First-principles data

crystal  symmetry  case  experimental value  method  remark  result
In2RhLi  Fm-3m  -  -  DFT-r2SCAN  -  D(E) averaged from about 0.2 eV below to about 0.2 eV above EF 0.343 states/eV per atom; ⟨vF⟩ 9.671 10⁵ m/s
Mo2Ti  I4/mmm  -  -  DFT-PBEsol  -  D(E) averaged from about 0.2 eV below to about 0.2 eV above EF 0.759 states/eV per atom; ⟨vF⟩ 5.011 10⁵ m/s; Hill-averaged shear modulus GH 94.27 GPa; E_VRH 246.0 GPa; elastic tensor component C11 412.9 GPa; elastic tensor component C12 106.8 GPa
B2 AuLu  Pm-3m  -  -  DFT-PBEsol  -  D(E) averaged from about 0.2 eV below to about 0.2 eV above EF 0.479 states/eV per atom; ⟨vF⟩ 7.145 10⁵ m/s; directionally averaged bare plasma frequency 5.902 eV; direction-averaged ρλ 11.39 10⁻¹⁶ Ω m²
Cu3Au-type Cu3Pt  -  external pressure of 3 GPa  -  DFT-PBE  doubtful  D(E) averaged from about 0.2 eV below to about 0.2 eV above EF 0.444 states/eV per atom; ⟨vF⟩ 5.325 10⁵ m/s
Na  Im-3m  at 2 GPa  Na (Im-3m) at ambient pressure: plasma energy 5.91 eV (from optical plasma edge, core polarisation neglected)  WC  -  D(E) averaged from about 0.2 eV below to about 0.2 eV above EF 0.403 states/eV per atom; ⟨vF⟩ 11.47 10⁵ m/s; directionally averaged bare plasma frequency 6.631 eV; direction-averaged ρλ 12.46 10⁻¹⁶ Ω m²
L12 In3Y  -  under biaxial strain of +0.5% in the (001) plane  -  DFT (LDA)  -  D(E) averaged from about 0.2 eV below to about 0.2 eV above EF 0.437 states/eV per atom; ⟨vF⟩ 7.433 10⁵ m/s
AlB2-type magnesium diboride  P6/mmm  external pressure of 10 GPa  MgB2 (P6/mmm): plasma energy 6.3 eV (roughly, along c, from the spectral weight below 1.7 eV, at room temperature, by ellipsometry and reflectivity, on a single crystal); MgB2 (P6/mmm) at ambient pressure: plasma energy 6.3 eV (in the basal plane, 295 K, ellipsometry and reflectivity)  DFT-r2SCAN  -  D(E) averaged from about 0.2 eV below to about 0.2 eV above EF 0.211 states/eV per atom; ⟨vF⟩ 8.887 10⁵ m/s; directionally averaged bare plasma frequency 7.329 eV; intraband plasma energy for polarisation parallel to the basal plane 7.447 eV; Drude plasma frequency for light polarized along c 7.087 eV; direction-averaged ρλ 8.871 10⁻¹⁶ Ω m²
CsCl-type RuTi  -  -  -  WC  -  D(E) averaged from about 0.2 eV below to about 0.2 eV above EF 0.269 states/eV per atom; ⟨vF⟩ 6.586 10⁵ m/s
rocksalt hafnium nitride  -  -  HfN (Fm-3m): plasma energy 7.3 eV (film, 295 K, Drude-Lorentz fit to published optical spectra)  DFT-r2SCAN  -  D(E) averaged from about 0.2 eV below to about 0.2 eV above EF 0.298 states/eV per atom; ⟨vF⟩ 11.13 10⁵ m/s; directionally averaged bare plasma frequency 9.344 eV; direction-averaged ρλ 6.582 10⁻¹⁶ Ω m²
niobium gallium carbide MAX phase  P63/mmc  -  -  rev-vdW-DF2  -  D(E) averaged from about 0.2 eV below to about 0.2 eV above EF 0.429 states/eV per atom
ordered Zr0.75Ti0.25N  Pm-3m  -  -  DFT-r2SCAN  -  D(E) averaged from about 0.2 eV below to about 0.2 eV above EF 0.392 states/eV per atom
CsCl-type LiAg  Pm-3m  -1% biaxial strain in the (110) plane  -  DFT-r2SCAN  -  D(E) averaged from about 0.2 eV below to about 0.2 eV above EF 0.275 states/eV per atom; ⟨vF⟩ 10.79 10⁵ m/s; directionally averaged bare plasma frequency 7.761 eV; direction-averaged ρλ 9.765 10⁻¹⁶ Ω m²; strain energy 0.594 meV atom⁻¹; mean in-plane stress σ∥ (positive = tensile) -0.730 GPa
AgCd  Pm-3m  +1.2% uniaxial strain along [111]  -  MS2  -  D(E) averaged from about 0.2 eV below to about 0.2 eV above EF 0.251 states/eV per atom; ⟨vF⟩ 15.33 10⁵ m/s
YB6  Pm-3m  at 5 GPa  -  DFT-PBE  -  D(E) averaged from about 0.2 eV below to about 0.2 eV above EF 0.118 states/eV per atom
nickeline (nickel arsenide)  -  under biaxial strain of +2% in the (0001) plane  -  DFT (LDA)  -  D(E) averaged from about 0.2 eV below to about 0.2 eV above EF 0.599 states/eV per atom; ⟨vF⟩ 5.249 10⁵ m/s; strain energy 8.203 meV atom⁻¹; mean in-plane stress σ∥ (positive = tensile) 4.845 GPa
RbO2 (rubidium superoxide)  I4/mmm  -  -  PBE+D3  -  D(E) averaged from about 0.2 eV below to about 0.2 eV above EF 2.058 states/eV per atom; ⟨vF⟩ 0.892 10⁵ m/s; Hill-averaged shear modulus GH 7.25 GPa; E_VRH 19.23 GPa; elastic tensor component C11 29.25 GPa; elastic tensor component C12 20.23 GPa
cubic zirconium carbide  -  -  shear modulus 162 GPa, Young's modulus 407 GPa (cubic, polycrystal, 293 K), C11 472 GPa (cubic, single crystal, 298 K), C12 100 GPa (roughly, at room temperature, from phonon dispersion curves)  DFT-PBE  -  D(E) averaged from about 0.2 eV below to about 0.2 eV above EF 0.153 states/eV per atom; ⟨vF⟩ 5.610 10⁵ m/s; Hill-averaged shear modulus GH 165.9 GPa; E_VRH 399.4 GPa; elastic tensor component C11 470.1 GPa; elastic tensor component C12 102.2 GPa
AgCo2W  P4/mmm  -  -  DFT (LDA)  -  D(E) averaged from about 0.2 eV below to about 0.2 eV above EF 1.302 states/eV per atom; ⟨vF⟩ 2.150 10⁵ m/s
LaGa2  P6/mmm  -  -  MS2  -  D(E) averaged from about 0.2 eV below to about 0.2 eV above EF 0.529 states/eV per atom; ⟨vF⟩ 4.798 10⁵ m/s
IrRuWTi  P4mm  -  -  r2SCAN+SOC  -  D(E) averaged from about 0.2 eV below to about 0.2 eV above EF 0.862 states/eV per atom; ⟨vF⟩ 2.908 10⁵ m/s
L12 Ag3Mg  -  under biaxial strain of -2.4% in the (001) plane  -  DFT-PBEsol  -  D(E) averaged from about 0.2 eV below to about 0.2 eV above EF 0.275 states/eV per atom; ⟨vF⟩ 11.81 10⁵ m/s; directionally averaged bare plasma frequency 8.720 eV; intraband plasma energy for polarisation parallel to the basal plane 8.590 eV; Drude plasma frequency for light polarized along c 8.973 eV; direction-averaged ρλ 8.452 10⁻¹⁶ Ω m²
rocksalt scandium phosphide  Fm-3m  -  -  DFT (LDA)  -  D(E) averaged from about 0.2 eV below to about 0.2 eV above EF 0.136 states/eV per atom; directionally averaged bare plasma frequency 3.362 eV; direction-averaged ρλ 33.04 10⁻¹⁶ Ω m²
NbTaVC3  I4mm  lattice fixed to that of TiTaNbC3  -  DFT-PBEsol  -  D(E) averaged from about 0.2 eV below to about 0.2 eV above EF 0.434 states/eV per atom
ScPt2Sn  Fm-3m  -  -  DFT (LDA)  -  D(E) averaged from about 0.2 eV below to about 0.2 eV above EF 0.510 states/eV per atom; ⟨vF⟩ 6.348 10⁵ m/s; elastic tensor component C11 166.6 GPa; elastic tensor component C12 177.2 GPa; elastic tensor component C44 59.94 GPa
WC-type NbN  P-6m2  -2% biaxial strain in the (11-20) plane  NbN (Fm-3m): plasma energy 8.89 eV (film, Drude-Lorentz fit to a published dielectric function)  DFT-PBEsol  -  D(E) averaged from about 0.2 eV below to about 0.2 eV above EF 0.119 states/eV per atom; directionally averaged bare plasma frequency 2.055 eV; direction-averaged ρλ 46.00 10⁻¹⁶ Ω m²; strain energy 20.69 meV atom⁻¹; mean in-plane stress σ∥ (positive = tensile) -15.33 GPa
LaB6 (lanthanum hexaboride)  Pm-3m  external pressure of 10 GPa  -  PW91  -  D(E) averaged from about 0.2 eV below to about 0.2 eV above EF 0.122 states/eV per atom
TiSb2  I4/mcm  -  -  vdW-DF2  doubtful  D(E) averaged from about 0.2 eV below to about 0.2 eV above EF 0.355 states/eV per atom
SnNi2Sc  Fm-3m  lattice fixed to that of ScNi2Ga  -  DFT-r2SCAN  -  D(E) averaged from about 0.2 eV below to about 0.2 eV above EF 0.534 states/eV per atom; ⟨vF⟩ 4.052 10⁵ m/s; maximum site-projected spin moment 0.000 Bohr magnetons
B1 titanium carbide  -  -  -  DFT-PBE  -  D(E) averaged from about 0.2 eV below to about 0.2 eV above EF 0.147 states/eV per atom; directionally averaged bare plasma frequency 3.594 eV; direction-averaged ρλ 23.63 10⁻¹⁶ Ω m²
InAuPdSb  P3m1  -  -  WC  -  D(E) averaged from about 0.2 eV below to about 0.2 eV above EF 0.355 states/eV per atom; ⟨vF⟩ 8.441 10⁵ m/s
TaNbMo2  P2/m  -  -  DFT-r2SCAN  -  D(E) averaged from about 0.2 eV below to about 0.2 eV above EF 0.661 states/eV per atom; ⟨vF⟩ 6.174 10⁵ m/s; Hill-averaged shear modulus GH 75.40 GPa; E_VRH 203.9 GPa; directionally averaged bare plasma frequency 7.667 eV; direction-averaged ρλ 6.938 10⁻¹⁶ Ω m²
Al2ScBiN4  R-3m  -  -  DFT-PBE  doubtful  D(E) averaged from about 0.2 eV below to about 0.2 eV above EF 0.038 states/eV per atom